Calculated properties

SmAsSe [P4/nmm], (001) plane strained biaxially by -3.6% by DFT (PBEsol) => calculated VBM–CBM gap 0.00 eV
ordered In1.5Al0.5NAs [Cm] by r2SCAN meta-GGA => calculated VBM–CBM gap 0.00 eV
hexagonal cadmium telluride, +2.4% shear deformation between [11-20] and [1-100] by DSH => calculated VBM–CBM gap 1.65 eV [observed: CdTe (P63mc): band gap = 1.47 eV (film, UV-Vis absorption)]
Nb10Si7 [P-31m] by r2SCAN meta-GGA => calculated VBM–CBM gap 0.00 eV